We ran DFT (LDA) on a (001)-oriented film of Ni4Pt5 (~8 Å thick ({210} of the parent cubic lattice), outermost Ni replaced by Ir) and found that its D(E) averaged from about 0.2 eV below to about 0.2 eV above EF is 1.681 states/eV per atom, its spin polarization P close to the Fermi level is -15.45 % and its highest spin magnetic moment among all atomic sites is 0.571 Bohr magnetons.

We ran RS-DDH on a neutral missing Br atom in MnFrBr3 (P6_3/mmc, hexagonal) (simulation box of 30 atoms) (remark: not the ground state) and found that its computed maximum bandgap in the neighbourhood of the Fermi energy is 3.921 eV, its net spin magnetic moment per cell is 31 Bohr magnetons and its highest spin magnetic moment among all atomic sites is 4.680 Bohr magnetons.

When ZnCrTi2 (P4/mmm, tetragonal) is calculated with DFT-PBEsol (remark: without LO-TO splitting), the maximum zone-center phonon frequency (no LO-TO splitting) is 284 cm^-1.

When In-site Ag (site 1 of 2) in bixbyite indium oxide (Ia-3, cubic) (site fraction 1/16) is calculated with r²SCAN+D3(BJ)-ATM, the ΔE_sub is 5.2 eV.

When Co5Rh3Ir2 (P3m1, trigonal) is calculated with DFT-r2SCAN, the D(E) averaged from about 0.4 eV below to about 0.4 eV above EF is 1.004 states/eV per atom, the spin polarization P close to the Fermi level is -16.98 % and the highest spin magnetic moment among all atomic sites is 2.215 Bohr magnetons.

When Al3Co3Nb2TaLi3 (Imm2, orthorhombic) is calculated with WC (remark: doubtful: it includes the strain energy of another functional's geometry), the E_mix (ref. LiTaCoAl and LiNbCoAl, both F-43m) is -0.311 meV atom⁻¹.

When In-site Pb in a sheet of ordered In0.5Ga0.5Te (site fraction 1/9) is calculated with HISS (remark: doubtful), the electron affinity χ is 4.2 eV.

When Al2AgCuTe4 (I-4, tetragonal) is calculated with DFT-PBEsol, the Hill-averaged shear modulus GH is 21.28 GPa, the VRH Young's modulus is 56.45 GPa, the E_mix (ref. CuAlTe2 and AgAlTe2, both I-42d) is 4.638 meV atom⁻¹, the polycrystalline Poisson's ratio ν (Hill average) is 0.326, the aggregate compressional wave velocity VP is 3.911 km s⁻¹ and the transverse sound velocity vt of the polycrystalline aggregate is 1.986 km s⁻¹.

We ran DFT-r2SCAN on a neutral Mg vacancy (site 1 of 3) in Mg5Y3 (Cmmm) (32-atom cell) and found that its D(E) averaged from about 0.4 eV below to about 0.4 eV above EF is 0.829 states/eV per atom.

When PdIr2Fe (R-3m, rhombohedral) is calculated with DFT-PBEsol, the unit-cell edge length a is 2.682 Å, the unit-cell edge length c is 25.92 Å, the density ρ is 16.86 g/cm^3, the mean nearest-neighbor separation is 2.578 Å and the shortest interatomic distance d_min is 2.544 Å.

When In-site Sn (site 2 of 2) in In3PtMg12 (P4/mmm, tetragonal) (site fraction 1/6) is calculated with AM05, the D(E) averaged from about 0.4 eV below to about 0.4 eV above EF is 0.404 states/eV per atom.

When Al3CuMoNb (P6_3mc, hexagonal) is calculated with DFT-HSE06, the computed Eg is 0.0 eV.

We ran DFT-PBEsol on Sc-site Ta in monoclinic wolframite scandium niobate (site fraction 1/4) and found that its net spin magnetic moment per cell is 1.93 Bohr magnetons and its highest spin magnetic moment among all atomic sites is 0.268 Bohr magnetons.

When Ge-site Mg in α-PbO2-type germanium dioxide (site fraction 1/8) is calculated with DFT-r2SCAN, the unit-cell edge length a is 4.308 Å, the b is 5.421 Å, the unit-cell edge length c is 4.828 Å, the mean dopant-site bond length (CN = 6) is 2.021 Å and the ΔV_atom/V_atom is 2.926 %.

We ran r²SCAN+rVV10 on Pt-site Au in InPdPtLa (P-6m2, hexagonal) (site fraction 1/8) and found that its ΔE_sub is 0.5 eV.

We ran TM on VSn2Se6 (R-3) (remark: not the ground state; doubtful: it includes the strain energy of another functional's geometry) and found that its ΔEf is -0.5 eV/atom.

We ran EAM (force field) on MoTa5 (P4/mmm, tetragonal) and found that its elastic stiffness constant C44 is 88.32 GPa, its polycrystalline Poisson's ratio ν (Hill average) is 0.339, its aggregate compressional wave velocity VP is 4.332 km s⁻¹, its transverse sound velocity vt of the polycrystalline aggregate is 2.140 km s⁻¹ and its Debye temperature from elastic wave velocities is 275.1 K.

We ran PET-OMat-S (machine-learned potential) on Fe-site Co in IrFe3Sc2 (R-3m, rhombohedral) (site fraction 1/12) and found that its ΔE_sub is -0.1 eV.

When InFe6Ge (P4/mmm, tetragonal) is calculated with SevenNet-l3i5 (machine-learned potential), the average volume per atom is 13 Å3/atom.

When HfBaAs2(11-20) surface (R-3m, rhombohedral) (10.0 Å slab) is calculated with mBEEF, the D(E) averaged from about 0.2 eV below to about 0.2 eV above EF is 0.154 states/eV per atom.

When the (010) surface of ScZr4In (Cmmm) (7.1 Å film) is calculated with HISS (remark: doubtful: it includes the strain energy of another functional's geometry), the specific surface energy is 2.3 J/m2.

When SnCuPd (I4/mmm, tetragonal) is calculated with optB86b-vdW (remark: doubtful: it includes the strain energy of another functional's geometry), the ΔEf is -0.3 eV/atom.

When a (100) film of ScIn4N5 (about 7 Å thick ({310} on the underlying cubic axes)) is calculated with DFT-HSE06, the computed Eg is 0.6 eV.

When Sn-site Zn (6-fold site) in Sn3RuLa (I4mm, tetragonal) (site fraction 1/15) is calculated with DFT-PBEsol, the D(E) averaged from about 0.4 eV below to about 0.4 eV above EF is 0.494 states/eV per atom.

When CaPd6In6 (C2/m) is calculated with DFT-PBEsol, the D(E) averaged from about 0.4 eV below to about 0.4 eV above EF is 0.462 states/eV per atom.

When Cr2La2CSi2(100) surface (I4/mmm, tetragonal) (7.9 Å slab) is calculated with DFT-HSE06 (remark: doubtful: it includes the strain energy of another functional's geometry), the specific surface energy is 0.7 J/m2.

We ran TASK on a neutral missing Ag atom (site 1 of 4) in silver arsenate (Ag3AsO4) (P-1, triclinic) (simulation box of 32 atoms) and found that its computed maximum bandgap in the neighbourhood of the Fermi energy is 1.145 eV and its computed occupied-unoccupied gap is 0.000 eV. When undoped Ag3AsO4 (P-43n) is measured, the band gap is 1.55 eV (powder, diffuse reflectance).

When FeVTa (Imma, orthorhombic) is calculated with DFT-HSE06, the bulk modulus K is 254 GPa.

When Al8GaIn3Y4 (I4/mmm, tetragonal) is calculated with DFT-PBEsol, the D(E) averaged from about 0.4 eV below to about 0.4 eV above EF is 0.354 states/eV per atom, the Hill-averaged shear modulus GH is 53.27 GPa, the VRH Young's modulus is 128.9 GPa, the highest Gamma-point phonon wavenumber of the calculated cell is 281.4 cm^-1, the E_mix (ref. YGaAl2 and YInAl2, both P4/mmm) is 3.436 meV atom⁻¹ and the polycrystalline Poisson's ratio ν (Hill average) is 0.210.

We ran HISS on Ru2Mo4NbTi(11-20) surface (R-3m, rhombohedral) (6.6 Å slab) and found that its workfunction is 4.7 eV.

When YSiGeTaO8 (I-4m2, tetragonal) is calculated with DFT-PBEsol, the bulk modulus K is 204 GPa.

When a free-standing 2D crystal of VTe2H (R3m, rhombohedral) (layer count 3) is calculated with DFT (LDA), the electron affinity χ is 4.4 eV.